Calculated properties

ordered Ge0.25Si0.75 (Imm2), biaxially strained by +0.5% in the (010) plane
functional: PBEsol
computed E_g: 0.27 eV

TaTiV2O8 (Cm), -3% equibiaxial strain in (001), other strain components zero
functional: PBEsol0
computed E_g: 0.00 eV

Co5Pd (P-3m1), -2.4% uniaxial deformation along [1-100]
functional: PBEsol
magnetic moment per atom: 1.40 μB per atom

AuGa (Cmmm)
functional: r2SCAN
remark: doubtful
mean Fermi speed: 12.11 10⁵ m/s

ZrPtSi (Pnma)
functional: r2SCAN
volume: 16.4 A^3/atom
experiment: volume 16.17 Å³/atom (295 K, diffraction)

MgZnO2 (Pmc21), +3% shear strain between [001] and [100]
functional: vdW-DF
ΔE vs. the undeformed cell: 1.571 meV per atom
τ: 1.360 GPa

HfZr2TiO8 (I-4)
functional: r2SCAN
remark: doubtful: it includes the strain energy of another functional's geometry
E_f: -3.69 eV atom⁻¹

ordered Hg0.5Cd0.5S (P4/mmm)
functional: PBEsol
lowest ω_opt(Γ) (< 0 if imaginary): 49.95 cm-1

CoPtNi2Al4 (I4/mmm), biaxially strained by -1% in the (001) plane
functional: PBE
strain along the (001) plane normal: 1.491 %

SnSrZr2O6 (P4/mmm)
functional: PBEsol
volume: 14.1 A^3/atom

ordered GaAs0.25Sb0.75 (Cmmm)
functional: r2SCAN
DOS within ~0.2 eV of E_F: 0.479 states/eV per atom

ordered Sn0.125Si0.875 (Cm)
functional: LDA
E_f: 0.08 eV atom⁻¹

Li2PbMgP2O8 (P-3)
functional: PBE
computed E_g (direct): 4.882 eV

strontium hexaboride (SrB6) (Pm-3m)
functional: AM05
volume: 10.4 A^3/atom

LiScCo4Se8 (F-43m)
functional: PET-OMat-S (machine-learned potential)
aggregate compressional wave velocity V_P: 3.773 km s⁻¹
speed of sound (shear waves, polycrystal): 1.074 km s⁻¹
Debye temperature (elastic): 134.8 K

ZrSi2O6 (C222), biaxially strained by -4.5% in the (100) plane
functional: rigid-ion Morse (force field)
volume: 16.9 A^3/atom

ZrSnTe4 (P-4m2)
functional: PET-OMat-S (machine-learned potential)
E_f: -0.36 eV atom⁻¹

inverse spinel magnesium gallate (Imma)
functional: HSE06@PBE
computed E_g: 4.07 eV

WTiCN (P2/m)
functional: PET-OMat-S (machine-learned potential)
E_f: -0.67 eV atom⁻¹

Fe4CoPtNi4 (Pm), +4.5% equibiaxial strain in (001), other strain components zero
functional: MACE-MPA-0 (machine-learned potential)
ΔE vs. the undeformed cell: 57.36 meV per atom
half-trace of the in-plane stress tensor (compression negative): 15.22 GPa

FePtB2 (Imma), on the lattice of FeNiB2
functional: PBEsol
magnetic moment per atom: 0.12 μB per atom

PdMnSb (I-4m2)
functional: LAK
remark: not the ground state
DOS within ~0.4 eV of E_F: 0.387 states/eV per atom
largest atomic spin magnetic moment: 4.309 Bohr magnetons
experiment: PdMnSb (half-Heusler, F-43m): ordered moment 3.95 μB (for Mn, spin moment only, XMCD sum rules)

LiAgClBr (P4/mmm), +2.4% equibiaxial strain in (100), other strain components zero
functional: MACE-MPA-0 (machine-learned potential)
remark: without LO-TO splitting
highest optical phonon frequency at Γ: 127 cm-1

BaBiO2Cl (Cmcm), +2% equibiaxial strain in (001), other strain components zero
functional: PET-OMat-S (machine-learned potential)
lowest ω_opt(Γ) (< 0 if imaginary): 31.76 cm-1